Q: What does SCAN give for hexagonal V₃MnLi₂O₈ (P6₃mc, No. 186) (under +3% shear between [11̄00] and [0001])?
A: The largest spin moment on one atom is 4.165 μB.

Q: What does RPBE give for indium monophosphide (+2.4% (001) biaxial strain, out-of-plane dimension fixed)?
A: The hole mass (harmonic mean over directions) is 0.097 m_e.
In experiments on unstrained InP (F-43m), the hole mass is 0.64 m_e.

Task: estimate the PBEsol result for tetragonal NbTaLi₂O₆ (P4/mmm, No. 123).
Answer: volume 12.1 Å³ per atom

Q: What does PET-OMAD-S (machine-learned potential) give for VWTaC3 (P3m1) (remark: without LO-TO splitting)?
A: The highest zone-center phonon frequency is 691 cm⁻¹.

Task: estimate the PBE result for rhombohedral NiRuV₂Si₂ (R3m, No. 160) (remark: doubtful: the gap is so narrow that the bands may be crossed or inverted).
Answer: computed band gap 0.05 eV

Task: estimate the RPBE result for orthorhombic WTiO₅ (Amm2, No. 38).
Answer: computed band gap 0.00 eV

Q: What does MACE-MPA-0 (machine-learned potential) give for rhombohedral ZnMgGe₂O₆ (R3, No. 146)?
A: The volume is 10.2 Å³ per atom.

Task: estimate the GFN1-xTB (tight binding) result for hexagonal SnGe (P6₃/mmc, No. 194) (remark: doubtful: it relaxed to a cell whose proportions differ from the given one's by over 8%).
Answer: lowest optical phonon at the zone centre (negative if imaginary) 103.0 cm⁻¹

Task: estimate the PBEsol result for cubic ZnAl₅O₈ (F4̄3m, No. 216).
Answer: density of states within about 0.4 eV of the Fermi level 0.090 states/eV per atom

Q: What does PBE+D3(BJ) give for 1T-stannic selenide (P3̄m1, No. 164) (biaxial ε_∥ = +2%, (0001) plane)?
A: The lattice constant a is 3.911 Å, the lattice constant c is 5.849 Å, the density is 5.928 g/cm³, the mean distance to the nearest neighbour is 2.748 Å, the shortest distance from Se to its first shell of neighbours is 2.748 Å and the longest distance from Se to its first shell of neighbours is 2.748 Å.
Experimentally, unstrained SnSe2 (hexagonal layered, P-3m1) has a = 3.81, c = 6.133 Å (powder X-ray diffraction). Experimentally, unstrained SnSe2 (trigonal, P-3m1) has a density of 6.01 g/cm³.

Q: What does PET-MAD-S 1.6 (machine-learned potential) give for orthorhombic GaTa₂Sc₂As (F222, No. 22)?
A: The volume is 17.9 Å³ per atom.

Task: estimate the rev-vdW-DF2 result for orthorhombic germanium(II) sulfide (Pnma, No. 62).
Answer: lattice constant a 10.58 Å, lattice constant b 3.672 Å, lattice constant c 4.306 Å, density 4.155 g/cm³, mean distance to the nearest neighbour 2.453 Å and shortest distance from S to its first shell of neighbours 2.453 Å
In experiments on GeS (Pnma), a = 10.481, b = 3.646, c = 4.299 Å (diffraction, on the paper's own axes) and the density is 4.24 g/cm³ (orthorhombic).

Task: estimate the PET-OMAD-S (machine-learned potential) result for orthorhombic Ge₃Si₅ (Amm2, No. 38) (remark: without LO-TO splitting).
Answer: highest zone-center phonon frequency 480 cm⁻¹

Q: What does PBE give for SnPtS4 (P2/m)?
A: The computed smallest direct gap is 1.054 eV.

Task: estimate the PBE result for orthorhombic TiTa₂C₃ (Immm, No. 71) (biaxial ε_∥ = -1.5%, (010) plane).
Answer: lattice constant a 3.089 Å, lattice constant b 4.459 Å, lattice constant c 9.265 Å, density 11.60 g/cm³, mean distance to the nearest neighbour 2.170 Å and shortest distance from Ti to its first shell of neighbours 2.163 Å

Q: What does PBE give for TiNF (F-43m) (on the lattice of HfNF)?
A: The lowest optical phonon at the zone centre (negative if imaginary) is -163.2 cm⁻¹.

Task: estimate the PBEsol result for orthorhombic NiPtFeMn (Pmmm, No. 47).
Answer: density of states within about 0.2 eV of the Fermi level 1.092 states/eV per atom, mean Fermi velocity 2.909 10⁵ m/s, spin polarisation near the Fermi level -42.68 % and largest spin moment on one atom 3.315 μB

Task: estimate the PBE+D3(BJ) result for monoclinic Al₈Se₅S₃ (Pm, No. 6) (biaxial ε_∥ = +1.6%, (001) plane).
Answer: mean electron effective mass 0.48 electron masses

Q: What does PBE give for tetragonal ZrCaO₂S (P4/mmm, No. 123)?
A: The bulk modulus is 112 GPa.

Q: What does PBEsol give for orthorhombic VGaS₄ (Cmmm, No. 65)?
A: The volume is 18.3 Å³ per atom.

Q: What does MACE-MPA-0 (machine-learned potential) give for tetragonal hafnium zirconate (P4̄m2, No. 115)?
A: The lowest optical phonon at the zone centre (negative if imaginary) is 38.71 cm⁻¹.

Task: estimate the WC result for L12 Pd3Fe (Pm-3m) (-1.2% biaxial strain in the (001) plane).
Answer: density of states within about 0.2 eV of the Fermi level 0.815 states/eV per atom, mean Fermi velocity 3.103 10⁵ m/s, spin polarisation near the Fermi level -45.66 % and largest spin moment on one atom 3.312 μB
When unstrained Pd3Fe (Cu3Au type, Pm-3m) is measured, the ordered moment is 2.72 μB (for Fe, ordered state).

Q: What does PET-MAD-S 1.6 (machine-learned potential) give for rhombohedral AgLiCl₂ (R3̄m, No. 166)?
A: The lowest optical phonon at the zone centre (negative if imaginary) is 83.95 cm⁻¹.

Task: estimate the r2SCAN result for rhombohedral Nb₆ZrN₇ (R3̄m, No. 166).
Answer: density of states within about 0.4 eV of the Fermi level 0.439 states/eV per atom

Q: What does PET-OMat-S (machine-learned potential) give for TiZrCN (R3m)?
A: The volume is 11.3 Å³ per atom.

Q: What does MACE-MPA-0+D3(BJ) (machine-learned potential) give for monoclinic lanthanum pentaphosphide (P2₁/m, No. 11) (biaxial ε_∥ = -1.5%, (001) plane) (remark: doubtful: it relaxed to a cell whose proportions differ from the given one's by over 8%)?
A: The volume is 18.7 Å³ per atom.

Q: What does MACE-MPA-0 (machine-learned potential) give for rhombohedral Sn₂CdZnO₆ (R3, No. 146)?
A: The shear modulus (Hill average) is 35.56 GPa, the Young's modulus (Hill average) is 97.70 GPa, the elastic constant C11 is 248.1 GPa, the elastic constant C12 is 124.5 GPa, the elastic constant C13 is 74.89 GPa and the elastic constant C33 is 162.1 GPa.

Task: estimate the PET-OMat-S (machine-learned potential) result for monoclinic ZnCdMg₂Te₄ (Pm, No. 6).
Answer: lowest optical phonon at the zone centre (negative if imaginary) 31.47 cm⁻¹

Task: estimate the LAK result for tetragonal indium(II) telluride (I4/mcm, No. 140).
Answer: volume 37.4 Å³ per atom
In the lab, InTe (Fm-3m) shows a volume of 29.22 Å³/atom (diffraction).

Q: What does PBE give for beta-Nb2N (P-31m) (-3.6% biaxial strain in the (0001) plane, other dimensions held) (remark: doubtful: the k-mesh, or the interpolation on it, may be too coarse)?
A: The density of states within about 0.2 eV of the Fermi level is 0.340 states/eV per atom.

Task: estimate the r2SCAN result for hexagonal YSbTe₄ (P6̄m2, No. 187) (at 1.5 GPa).
Answer: density of states within about 0.2 eV of the Fermi level 0.545 states/eV per atom

Task: estimate the PBE result for tetragonal Ca₂SbNbO₆ (P4/mmm, No. 123).
Answer: density of states within about 0.2 eV of the Fermi level 0.284 states/eV per atom